First-principles data

crystal & symmetry & system & theory & remark & result & lab value \\
\hline
CuRu & P4/mmm & - & LDA & doubtful: it includes the strain energy of another functional's geometry & energy of mixing from Cu and Ru in the Fm-3m structure 340.7 meV/atom & - \\
TiZrGe2Si2 & F222 & - & PBEsol & - & density of states within about 0.4 eV of the Fermi level 0.359 states/eV per atom & - \\
Al2InN3 & Cmc21 & - & PBE & - & density 4.796 g/cm³; mean distance to the nearest neighbour 1.951 Å; lattice constant a 9.834 Å; lattice constant b 5.655 Å; lattice constant c 5.249 Å; mean distance from In to its 4 nearest neighbours 2.188 Å & - \\
GeSnSiN4 & Cm & - & LDA & doubtful: it includes the strain energy of another functional's geometry & energy of mixing from GeSi2N4 and GeSn2N4 in the R3m structure 60.05 meV/atom & - \\
Au4N3F3 & C2 & (100)-oriented surface, 13.4 Å slab & r²SCAN & doubtful: it includes the strain energy of another functional's geometry & surface energy 0.71 J/m² & - \\
GaYO3 & R-3c & - & PBE & - & highest zone-centre vibration of the computed cell 669.1 cm⁻¹ & - \\
NbAs & I41md & (100)-oriented surface, 6.9 Å slab & HSEsol & - & calculated band gap 0.00 eV & bulk NbAs (I41md): band gap = 0 eV (metallic, no gap) \\
alpha-CaF2 & - & - & r²SCAN & - & calculated widest gap near the Fermi level 8.032 eV; calculated gap between filled and empty levels 8.032 eV & band gap = 12.5 eV \\